{"compound": "GeSi3Sn2", "space_group": "I-4m2, No. 119", "system": "biaxial ε∥ = +2%, (001) plane", "method": "hybrid DFT (HSE06)", "computed band gap [eV]": 0.58}
{"compound": "H6IrLa", "space_group": "R-3m, No. 166", "system": "(11-20) in-plane biaxial strain of +2.4%, no out-of-plane cell relaxation", "method": "DFT-PBEsol", "computed band gap [eV]": 2.24}
{"compound": "RuSiY2", "space_group": "P4/mmm, No. 123", "method": "hybrid DFT (HSE06)", "computed band gap [eV]": 0.00}
{"compound": "CaNi4O8", "space_group": "R-3m, No. 166", "system": "biaxial ε∥ = +1.5%, (0001) plane", "method": "DFT (r2SCAN)", "computed band gap [eV]": 0.19}
{"compound": "BaHfSb2", "space_group": "R-3m, No. 166", "method": "hybrid DFT (HSE06)", "computed band gap [eV]": 0.00}
{"compound": "HfZr2TiN2", "space_group": "Amm2", "method": "MS0", "computed band gap [eV]": 0.00}
{"compound": "Ga2In3P2Sb3", "space_group": "R3m, No. 160", "system": "-1% strain applied along the [0001] axis", "method": "hybrid DFT (HSE06)", "computed band gap [eV]": 0.00}
{"compound": "ordered Ti0.5Hf0.5C", "space_group": "R-3m, No. 166", "method": "hybrid DFT (HSE06)", "computed band gap [eV]": 0.00}
{"compound": "Au5Pd", "space_group": "P4/mmm", "method": "DFT (r2SCAN)", "computed band gap [eV]": 0.00}
{"compound": "wurtzite CdO", "space_group": "P63mc", "system": "started as wurtzite", "method": "DFT (LDA)", "computed band gap [eV]": 0.00, "measured": "CdO (Fm-3m): optical gap 2.5 eV (direct)"}
{"compound": "PbHfO3", "space_group": "R3m", "method": "hybrid DFT (HSE06)", "computed band gap [eV]": 4.16, "measured": "PbHfO3 (perovskite, Pbam): band gap 3.4 eV (optical measurement)"}
{"compound": "ordered Cd0.5Mg0.5O", "space_group": "P4/mmm, No. 123", "method": "DFT (r2SCAN)", "computed band gap [eV]": 1.06}
{"compound": "MoN4Sc2", "space_group": "Fddd, No. 70", "method": "optB88-vdW", "computed band gap [eV]": 0.58}
{"compound": "AsLaPt", "space_group": "I41md, No. 109", "system": "biaxial ε∥ = +1.5%, (110) plane", "method": "HSE03", "computed band gap [eV]": 0.00}
{"compound": "LaPt2Si2Zn", "space_group": "P-3m1, No. 164", "method": "HISS", "computed band gap [eV]": 0.00}
{"compound": "In2MgN4Sn", "space_group": "I-42m, No. 121", "system": "in the MgGa2SnN4 lattice", "method": "hybrid DFT (HSE06)", "computed band gap [eV]": 1.93}
{"compound": "HfZrPtS6", "space_group": "Cm", "method": "evGW0@r²SCAN", "computed band gap [eV]": 2.15}
{"compound": "MgPb4Se5", "space_group": "R3m, No. 160", "method": "GW (G0W0 from r²SCAN)", "computed band gap [eV]": 1.23}
{"compound": "GeN4Sc2Zn", "space_group": "I-4, No. 82", "method": "hybrid DFT (HSE06)", "computed band gap [eV]": 3.99}
{"compound": "Ge2Ru", "space_group": "C2/m, No. 12", "system": "+1% strain applied along the [100] axis", "method": "mBEEF", "computed band gap [eV]": 0.00}
{"compound": "BiCaZn", "space_group": "I4/mmm, No. 139", "method": "DFT-PBEsol", "computed band gap [eV]": 0.00}
{"compound": "Al2As3BiIn2", "space_group": "R3m, No. 160", "method": "hybrid DFT (HSE06)", "computed band gap [eV]": 0.00}
{"compound": "Sc3InAlN5", "space_group": "R3m", "method": "DFT-PBEsol", "computed band gap [eV]": 0.84}
{"compound": "Cu2Pd3V", "space_group": "P4/mmm, No. 123", "method": "DFT (r2SCAN)", "computed band gap [eV]": 0.00}
{"compound": "BaCoCu2O4", "space_group": "P4/mmm, No. 123", "method": "DFT-PBEsol", "computed band gap [eV]": 0.00}
{"compound": "NZr", "space_group": "P-62m, No. 189", "system": "biaxial ε∥ = -1.2%, (0001) plane", "method": "DFT-PBEsol", "computed band gap [eV]": 0.00, "measured": "unstrained NZr (Fm-3m): band gap 0 eV (a metal, no gap)"}
{"compound": "Ti4MgC2P", "space_group": "P-6m2", "method": "BLYP", "computed band gap [eV]": 0.00}
{"compound": "AlAs3BiGa3", "space_group": "R3m, No. 160", "method": "TASK", "computed band gap [eV]": 0.00}
{"compound": "CaOSZn", "space_group": "P63mc, No. 186", "system": "+0.75% strain applied along the [11-20] axis", "method": "hybrid DFT (HSE06)", "computed band gap [eV]": 4.04, "measured": "unstrained CaOSZn (P63mc): band gap 3.7 eV (experimental value quoted from Sambrook et al. 2007)"}
{"compound": "Hg2S5SeZn4", "space_group": "R3m, No. 160", "method": "DFT (LDA)", "computed band gap [eV]": 0.44}
{"compound": "H4Lu2S2Sr", "space_group": "I4/mmm, No. 139", "system": "+1% strain applied along the [100] axis", "method": "hybrid DFT (HSE06)", "computed band gap [eV]": 1.25}
{"compound": "GaNV2", "space_group": "R-3m, No. 166", "method": "hybrid DFT (HSE06)", "computed band gap [eV]": 0.00}